formula & symmetry & system & theory & result & measured \\
\hline
NbTaScLaO$_{8}$ & Cm, #8 & 1/1 SL & SevenNet-l3i5 (machine-learned potential) & shear modulus (Hill average) 44.51 GPa; Young's modulus (Hill average) 112.6 GPa; highest zone-centre vibration of the computed cell 885.2 cm⁻¹; Poisson's ratio (Hill average) 0.265; longitudinal speed of sound in a polycrystal 4.910 km/s; transverse speed of sound in a polycrystal 2.775 km/s & - \\
MgScAu6 & P-6m2 & 1 + 1 superlattice & MACE-MPA-0 (machine-learned potential) & shear modulus (Hill average) 30.06 GPa; Young's modulus (Hill average) 82.70 GPa; highest zone-centre vibration of the computed cell 195.4 cm⁻¹; Poisson's ratio (Hill average) 0.375; longitudinal speed of sound in a polycrystal 3.249 km/s; transverse speed of sound in a polycrystal 1.451 km/s & - \\
CsKNa2Au4 & Pmmm & 1 + 1 superlattice & MACE-MPA-0 (machine-learned potential) & shear modulus (Hill average) 9.04 GPa; Young's modulus (Hill average) 23.14 GPa & - \\
InGaSbBi & R3m & 1 + 1 superlattice & PET-MAD-S 1.6 (machine-learned potential) & shear modulus (Hill average) 21.49 GPa; Young's modulus (Hill average) 54.50 GPa; elastic constant C11 69.95 GPa; elastic constant C12 24.68 GPa; elastic constant C13 21.13 GPa; elastic constant C33 78.99 GPa & - \\
SnZrSrBaO$_{6}$ & P4mm, #99 & 1/1 SL & MACE-MPA-0+D3(BJ) (machine-learned potential) & shear modulus (Hill average) 84.72 GPa; Young's modulus (Hill average) 213.0 GPa; highest zone-centre vibration of the computed cell 735.8 cm⁻¹; Poisson's ratio (Hill average) 0.257; longitudinal speed of sound in a polycrystal 6.512 km/s; transverse speed of sound in a polycrystal 3.723 km/s & - \\
CrTiHf$_{2}$N$_{4}$ & P$\bar{3}$m1, #164 & 1/1 SL & PET-OMat-S (machine-learned potential) & shear modulus (Hill average) 128.1 GPa; Young's modulus (Hill average) 323.3 GPa; elastic constant C11 384.4 GPa; elastic constant C12 89.05 GPa; elastic constant C13 158.8 GPa; elastic constant C33 500.2 GPa & - \\
PbSnSTe & P4/mmm & - & PET-MAD-S 1.6 (machine-learned potential) & shear modulus (Hill average) 22.56 GPa; Young's modulus (Hill average) 58.22 GPa; elastic constant C11 74.90 GPa; elastic constant C12 50.85 GPa; elastic constant C13 11.54 GPa; elastic constant C33 119.0 GPa & - \\
CrNbTa$_{2}$P$_{4}$ & Pmn2$_{1}$, #31 & 2/2 SL & PET-OMat-S (machine-learned potential) & shear modulus (Hill average) 101.3 GPa; Young's modulus (Hill average) 256.2 GPa; Poisson's ratio (Hill average) 0.264; longitudinal speed of sound in a polycrystal 6.066 km/s; transverse speed of sound in a polycrystal 3.434 km/s; elastic Debye temperature 458.7 K & - \\
GaAlCdS$_{4}$ & I$\bar{4}$, #82 & 1/1 SL & SevenNet-0 (machine-learned potential) & shear modulus (Hill average) 19.30 GPa; Young's modulus (Hill average) 48.88 GPa; elastic constant C11 49.94 GPa; elastic constant C12 23.27 GPa; elastic constant C13 28.67 GPa; elastic constant C33 54.16 GPa & - \\
In3GaTeSeS2 & P3m1 & 1 + 1 superlattice & PET-OMat-S+D3(BJ) (machine-learned potential) & shear modulus (Hill average) 16.09 GPa; Young's modulus (Hill average) 40.82 GPa; elastic constant C11 70.74 GPa; elastic constant C12 23.59 GPa; elastic constant C13 12.95 GPa; elastic constant C33 38.85 GPa & - \\
MoWSe2Te2 & P-6m2 & 1 + 1 superlattice & MACE-MPA-0+D3(BJ) (machine-learned potential) & shear modulus (Hill average) 33.04 GPa; Young's modulus (Hill average) 83.92 GPa; elastic constant C11 140.8 GPa; elastic constant C12 32.71 GPa; elastic constant C13 30.67 GPa; elastic constant C33 89.58 GPa & - \\
Al$_{2}$SbAs & P$\bar{4}$m2, #115 & 1/1 SL & MS2 & shear modulus (Hill average) 37.66 GPa; Young's modulus (Hill average) 94.91 GPa; Poisson's ratio (Hill average) 0.260; Vickers hardness (empirical estimate) 5.686 GPa; longitudinal speed of sound in a polycrystal 5.387 km/s; transverse speed of sound in a polycrystal 3.067 km/s & - \\
SnGeS2Se2 & P3m1 & 1 + 1 superlattice & PBE+D3(BJ) & shear modulus (Hill average) 20.12 GPa; Young's modulus (Hill average) 50.94 GPa; elastic constant C11 113.3 GPa; elastic constant C12 37.69 GPa; elastic constant C13 17.54 GPa; elastic constant C33 30.02 GPa & - \\
VScSiGe & P2$_{1}$, #4 & 2/2 SL & PET-OMAD-S (machine-learned potential) & shear modulus (Hill average) 73.14 GPa; Young's modulus (Hill average) 184.1 GPa & - \\
Hg$_{2}$ZnSTe$_{2}$ & P3m1, #156 & - & PET-MAD-S 1.6 (machine-learned potential) & shear modulus (Hill average) 13.42 GPa; Young's modulus (Hill average) 36.63 GPa; elastic constant C11 58.78 GPa; elastic constant C12 35.24 GPa; elastic constant C13 33.43 GPa; elastic constant C33 89.09 GPa & - \\
NiCuPt$_{2}$Co$_{2}$ & Pmm2, #25 & 1/1 SL & EAM (force field) & shear modulus (Hill average) 54.32 GPa; Young's modulus (Hill average) 149.2 GPa & - \\
Al$_{2}$GaTiAs$_{4}$ & P$\bar{4}$m2, #115 & - & PET-OMat-S (machine-learned potential) & shear modulus (Hill average) 22.34 GPa; Young's modulus (Hill average) 59.88 GPa; elastic constant C11 103.1 GPa; elastic constant C12 28.53 GPa; elastic constant C13 51.19 GPa; elastic constant C33 95.27 GPa & - \\
ZrHfS$_{2}$Se$_{2}$ & P3m1, #156 & 1/1 SL & PBE+D3(BJ) & shear modulus (Hill average) 27.25 GPa; Young's modulus (Hill average) 66.08 GPa; elastic constant C11 129.0 GPa; elastic constant C12 25.56 GPa; elastic constant C13 9.13 GPa; elastic constant C33 45.92 GPa & - \\
Cd$_{3}$MgSe$_{2}$S$_{2}$ & Cmm2, #35 & 1/1 SL & MACE-MPA-0 (machine-learned potential) & shear modulus (Hill average) 14.79 GPa; Young's modulus (Hill average) 40.04 GPa; highest zone-centre vibration of the computed cell 291.5 cm⁻¹ & - \\
indium(III) antimonide & - & - & DFT-r2SCAN & shear modulus (Hill average) 21.77 GPa; Young's modulus (Hill average) 55.70 GPa; elastic constant C11 61.86 GPa; elastic constant C12 32.26 GPa; elastic constant C44 28.19 GPa; Poisson's ratio (Hill average) 0.280 & shear modulus 23 GPa (isotropic average), Young's modulus 61.9 GPa (zincblende, isotropic polycrystal average), C11 68.47 GPa (zincblende, 298 K), C12 36.45 GPa (zincblende), C44 30.2 GPa (cubic, single crystal, 298 K), Poisson's ratio 0.298 (isotropic average of measured elastic constants) \\
Ti$_{2}$ZrHfN$_{2}$ & P2$_{1}$, #4 & 2/2 SL & PET-MAD-S 1.6 (machine-learned potential) & shear modulus (Hill average) 111.5 GPa; Young's modulus (Hill average) 276.8 GPa & - \\
Pd$_{4}$Sr$_{2}$As$_{2}$SbP & P4mm, #99 & 1/1 SL & MACE-MPA-0 (machine-learned potential) & shear modulus (Hill average) 25.89 GPa; Young's modulus (Hill average) 69.44 GPa; Poisson's ratio (Hill average) 0.341; longitudinal speed of sound in a polycrystal 3.848 km/s; transverse speed of sound in a polycrystal 1.889 km/s; elastic Debye temperature 230.1 K & - \\
PtNi$_{4}$GeSi$_{2}$ & Pmm2, #25 & 1/1 SL & PET-OMat-S (machine-learned potential) & shear modulus (Hill average) 44.62 GPa; Young's modulus (Hill average) 122.7 GPa; Poisson's ratio (Hill average) 0.375; longitudinal speed of sound in a polycrystal 4.881 km/s; transverse speed of sound in a polycrystal 2.185 km/s; elastic Debye temperature 317.0 K & - \\
AlGa$_{3}$P$_{2}$SbAs & Pm, #6 & 2/2 SL & PET-OMat-S (machine-learned potential) & shear modulus (Hill average) 38.18 GPa; Young's modulus (Hill average) 94.93 GPa; Poisson's ratio (Hill average) 0.243; Vickers hardness (empirical estimate) 5.766 GPa; longitudinal speed of sound in a polycrystal 5.096 km/s; transverse speed of sound in a polycrystal 2.969 km/s & - \\